r2SCAN meta-GGA run on orthorhombic CoAlSi (cobalt aluminum silicide) (Pnma), (111) slab, spin-restricted finished: vacuum work function = 4.47 eV
r2SCAN meta-GGA run on A15 V3Si (Pm-3n), (211) surface finished: vacuum work function = 3.99 eV [experiment: V3Si (A15 (beta-tungsten structure), Pm-3n): work function 4.4 eV ((001) face, previous measurement quoted)]